Calculated properties

When mercury on the copper site in stannite-type copper cobalt tin selenide (site fraction 1/8) is calculated with HSE, the theoretical widest gap in the density of states around EF is 0.826 eV and the theoretical gap between the highest occupied and lowest unoccupied levels is 0.000 eV.
We ran GGA-PBEsol on monoclinic SrGeN₂ (P2₁/c) and found that its formation energy is -0.7 eV atom⁻¹.
When a neutral antimony antisite on the titanium site (site 1 of 2) in hexagonal Ti₄SiC₂Sb (P6̄m2) (32-atom simulation cell, with respect to the elemental phases) is calculated with r²SCAN, the defect formation enthalpy ΔHf is 5.4 eV.
When aluminum on the indium site (site 2 of 3) in monoclinic ordered In₁.₅Ga₁.₅BAs₄ (Pm) (site fraction 1/6) is calculated with B3LYP, the theoretical widest gap in the density of states around EF is 0.797 eV and the theoretical gap between the highest occupied and lowest unoccupied levels is 0.797 eV.
When orthorhombic Ca₂MgAsSb (Cmc2₁) is calculated with LDA, the theoretical band gap Eg is 1.1 eV.
When the (100) surface of In4GeS3 (Pmmn) (8.3 Å film) is calculated with GGA-PBEsol, the surface energy is 0.4 J/m².
When cubic LiFe₃C (lithium iron carbide) (Pm3̄m) is calculated with SevenNet-0 (machine-learned potential), the speed of sound (longitudinal, polycrystalline) is 6.482 km/s, the transverse sound velocity vt of the polycrystalline aggregate is 3.543 km/s and the θD from the mean sound velocity is 530.0 K.
We ran GGA-PBEsol on a (101)-oriented tetragonal Rh-Pt compound Rh₄Pt surface (I4/m) (9.7 Å slab) and found that its work function is 4.8 eV.
We ran HSE on manganese on the tungsten site in tetragonal W-Mo-Al compound WMo₂Al (P4₂/mmc) (site fraction 1/8) (remark: doubtful: a missing or small moment may come from starting with too little spin, or none) and found that its substitutional energy is 2.3 eV.
We ran r2SCAN+rVV10 on fluorine on the oxygen site (site 2 of 4) in monoclinic Ba₂CoSi₂O₇ (site fraction 1/28) and found that its total spin moment ms of the cell is 11 μB and its largest atomic spin magnetic moment is 2.559 μB.
We ran r²SCAN on a neutral aluminum antisite on the tin site in tetragonal Pt-Al-Sn compound Pt₉AlSn₂ (P4/mmm) (24-atom host supercell) and found that its D(E) averaged from about 0.4 eV below to about 0.4 eV above EF is 0.466 states/eV per atom.
When triclinic Ti-Rh-Al compound Ti₄RhAl₃ (P1) is calculated with GGA-PBEsol, the mass density is 5.006 g/cm³, the mean distance to the closest neighbouring atom is 2.662 Å and the mean Rh–neighbor distance (12 nearest neighbors) is 2.765 Å.
We ran HSE on a (101̄0) slab of Mg-Y-Zn-Al compound Mg₃Y₃Zn₂Al (≈13-Å-thick layer with the outermost Y substituted by La, indices in the ordered crystal's lattice basis) and found that its D(E) averaged from about 0.2 eV below to about 0.2 eV above EF is 0.439 states/eV per atom.
We ran HISS+SOC on a (100)-oriented monoclinic ordered HgS₀.₆Se₀.₄ surface (C2) (4.7 Å slab) and found that its theoretical band gap Eg is 3.3 eV.
We ran HISS on tetragonal Ta-Ti-Fe compound TaTi₅Fe₂ (P4̄m2) (remark: doubtful: it relaxed to a cell whose proportions differ from the given one's by over 8%) and found that its cell volume per atom is 15 Å3/atom.
When alpha-lead(IV) oxide is calculated with BLYP+D3(BJ) (remark: doubtful: it relaxed to a cell whose proportions differ from the given one's by over 8%), the cell volume per atom is 14 Å3/atom. As measured, it has a volume of 13.49 Å³/atom (diffraction).
We ran LDA+SOC on Zr2TiS3Se3 (R3) (remark: doubtful: the gap is so narrow that the bands may be crossed or inverted) and found that its theoretical band gap Eg is 0.0 eV.
When a (110)-oriented monoclinic Ta-W-Mo compound Ta₄W₃Mo₄ surface (C2/m) (13.3 Å slab) is calculated with HSE, the work function is 4.6 eV.
We ran WC on a (110)-oriented orthorhombic Rb₂PdCl₃I surface (Amm2) (6.2 Å slab) (remark: doubtful: it includes the strain energy of another functional's geometry) and found that its surface energy is 0.1 J/m².
We ran GGA-PBEsol on carbon on the nitrogen site (site 4 of 5) in monoclinic ordered Sc₀.₂Al₀.₈N (Cm) (site fraction 1/15) and found that its total spin moment ms of the cell is 1 μB and its largest atomic spin magnetic moment is 0.466 μB.
When silicon on the antimony site in hexagonal Hf₄C₂SbTe (P6̄m2) (site fraction 1/4) is calculated with rMS-RPBEl (remark: doubtful: it includes the strain energy of another functional's geometry), the substitutional energy is 0.4 eV.
When NaLiMn2Cl6 (R3) is calculated with r2SCAN+rVV10, the Poisson's ratio (Hill) is 0.315, the speed of sound (longitudinal, polycrystalline) is 4.483 km/s, the transverse sound velocity vt of the polycrystalline aggregate is 2.329 km/s and the θD from the mean sound velocity is 279.6 K.
When a (110)-oriented tetragonal Ru-Zn compound RuZn₄ surface (I4/m) (4.4 Å slab) is calculated with HISS, the work function is 3.1 eV.
When a neutral missing gallium atom (site 2 of 3) in monoclinic Zr-Cu-Ga compound ZrCu₆Ga₆ (C2/m) (26-atom simulation cell, with respect to the elemental phases) is calculated with HSE (remark: doubtful: it includes the strain energy of another functional's geometry), the defect formation enthalpy ΔHf is 1.5 eV.